- CaAgZnSi2 (I-4m2): HISS N(E) within ~0.2 eV of EF 0.144 states/eV per atom, Voigt–Reuss–Hill shear modulus 53.08 GPa, Hill-averaged Young's modulus 130.4 GPa, elastic stiffness c11 146.2 GPa, elastic stiffness c12 35.77 GPa, elastic stiffness c13 48.23 GPa
- V-Au compound VAu4 (C2/m, monoclinic), +2.4% shear strain between [010] and [100]: GGA-PBEsol N(E) within ~0.4 eV of EF 0.764 states/eV per atom, energy relative to the unstrained structure 2.133 meV atom⁻¹, τ 1.733 GPa
- inverse spinel nickel gallate (Imma, orthorhombic): r²SCAN theoretical VBM–CBM gap 1.5 eV [measured: NiGa2O4 (alloy, Fd-3m): band gap = 3.8 eV (film, spectroscopic ellipsometry)]
- scheelite-type BaWO4 (I41/a), -2.25% biaxial strain in the (001) plane: GGA-PBEsol average volume per atom 16 A^3/atom
- Ca2F2Te (P-3m1, trigonal), -1% biaxial strain in the (11-20) plane: DD-r2SCANH theoretical Eg^dir 3.307 eV
- Sc6ZnAl5 (Cmmm): r²SCAN unit cell dimension a 4.752 Å, unit-cell parameter b 14.27 Å, cell length c 6.765 Å, density ρ 3.402 g cm⁻³, mean distance to the closest neighbouring atom 2.900 Å
- Fe-Co-Ni compound Fe9Co2Ni (P4/mmm, tetragonal): r²SCAN enthalpy of formation -0.1 eV/atom
- Cu-Ag compound CuAg5 (Cmmm, orthorhombic), +1.5% biaxial strain in the (001) plane: r²SCAN distance from Cu to its farthest first-shell neighbor 2.861 Å, lattice strain perpendicular to the (001) planes -2.446 %
- Mg-Zr-Co compound MgZr4Co5 (P4/mmm, tetragonal): GGA-PBEsol (remark: doubtful) magnetization M 0.2 μ_B/atom
- Pt-Ti compound PtTi (C2/m, monoclinic): HISS theoretical VBM–CBM gap 0.0 eV
- bismuth sulfide (R-3c, rhombohedral): AM05 theoretical VBM–CBM gap 1.0 eV [measured: Bi2S3 (orthorhombic, Pnma): band gap = 1.3 eV]
- Sn3SeTe2 (P-3m1), -0.5% uniaxial strain along [0001]: AM05 average volume per atom 30 A^3/atom
- S4Se2Sn2Ta (C2/m, monoclinic): HSE (remark: doubtful: it includes the strain energy of another functional's geometry) enthalpy of formation -0.5 eV/atom
- TiOCl (Pmmn), -2.25% uniaxial strain along [010]: r2SCAN+D3(BJ) average volume per atom 16 A^3/atom [measured: unstrained TiOCl (Pmmn): volume = 17.06 Å³/atom (diffraction)]
- Br4Cs2I2Ti (Immm, orthorhombic): r²SCAN density ρ 4.274 g cm⁻³, mean distance to the closest neighbouring atom 2.890 Å, unit cell dimension a 7.941 Å, unit-cell parameter b 7.943 Å, cell length c 10.93 Å, average distance from the Cs site to its 12 nearest neighbors 3.943 Å
- Al5AsP2Sb2 (R3m, rhombohedral), R3m order with 14% unlike pairs: r²SCAN average volume per atom 24 A^3/atom
- lanthanum nitride (Fm-3m, cubic), on the lattice of ThN: CHGNet 0.3.0 (machine-learned potential) polycrystalline longitudinal elastic wave velocity vl 5.313 km s⁻¹, polycrystalline transverse sound velocity 2.338 km s⁻¹, Debye temperature ΘD from the average sound velocity 303.9 K [measured: unstrained LaN (B1, Fm-3m): Debye temperature = 300 K (calorimetric, computed per mole of metal atoms only, low-temperature specific heat)]
- Hf-Pd-Au compound Hf2Pd3Au4 (C2/m, monoclinic): GGA-PBEsol N(E) within ~0.2 eV of EF 0.315 states/eV per atom, Voigt–Reuss–Hill shear modulus 63.64 GPa, Hill-averaged Young's modulus 171.6 GPa, Poisson's ratio νH in the Hill approximation 0.348, polycrystalline longitudinal elastic wave velocity vl 4.094 km s⁻¹, polycrystalline transverse sound velocity 1.974 km s⁻¹
- simple cubic barium bismuthate, at 4 GPa: OFR2 R(589 nm) 3.237 %, 589 nm refractive index 1.428, extinction coefficient at 589 nm 0.089, 193 nm refractive index 2.333, extinction coefficient at 193 nm 1.097
- C28H16S2 (P2_1/c, monoclinic): rVV10 average volume per atom 10 A^3/atom [measured: volume = 10.14 Å³/atom (113 K, diffraction)]
- Cd7S2Se2Te3 (C2/m, monoclinic): r²SCAN average distance from the Cd site to its 6 nearest neighbors 2.909 Å
- BaHfO6P2 (R-3, rhombohedral): HSE electron effective mass m* 0.72 m0
- Ba3OSi (Pm-3m, cubic), on the lattice of Sr3SiO: GGA-PBEsol N(E) within ~0.2 eV of EF 0.274 states/eV per atom
- uranium silver antimonide UAgSb2 (P4/nmm, tetragonal): r²SCAN N(E) within ~0.2 eV of EF 0.602 states/eV per atom, spin polarization near the Fermi level 76.77 %, maximum local spin moment 2.595 μB
- Zr2Hf2C3N (R-3m): MN12-SX theoretical VBM–CBM gap 0.0 eV
- Mg7S5Se2 (R-3m, rhombohedral), -2.4% biaxial strain in the (0001) plane, other dimensions held: MACE-MPA-0 (machine-learned potential) energy relative to the unstrained structure 12.55 meV atom⁻¹, mean in-plane normal stress in the tension-positive convention -4.791 GPa
- InGaAs2 (P3m1): revPBE0 theoretical VBM–CBM gap 1.0 eV [measured: Ga0.5In0.5As (alloy, F-43m): band gap = 0.72 eV (polycrystal, 300 K, direct, n = 5e16 to 2.5e18 cm-3, photoconductivity)]
- molybdenum tungsten indium oxide Mo2WIn3O12 (C2/m, monoclinic): mTASK maximum local spin moment 0.986 μB
- SSe2TeW2 (P3m1, trigonal), +0.8% biaxial strain in the (0001) plane: evGW0@r2SCAN theoretical VBM–CBM gap 1.0 eV
- rubidium technetium oxide Rb3TcO4 (I-42m, tetragonal), +2% uniaxial strain along [100]: MACE-MPA-0 (machine-learned potential) energy relative to the unstrained structure 1.142 meV atom⁻¹, uniaxial stress σ (positive in tension) 0.802 GPa
- SiC (P3m1), -1% biaxial strain in the (11-20) plane: GGA-PBEsol unit cell dimension a 3.058 Å, cell length c 12.47 Å, density ρ 3.274 g cm⁻³, mean distance to the closest neighbouring atom 1.871 Å, minimum distance from Si to its nearest neighbors 1.870 Å, distance from Si to its farthest first-shell neighbor 1.880 Å [measured: unstrained SiC (6H, P63mc): density = 3.21 g/cm³ (calculated from cell, X-ray)]
- Na2LiAu3C6 (R32): DSH threshold energy for strong absorption (10 per micrometer) 4.338 eV, R(589 nm) 11.38 %, 589 nm refractive index 2.018, extinction coefficient at 589 nm 0.000, 193 nm refractive index 2.195, extinction coefficient at 193 nm 1.070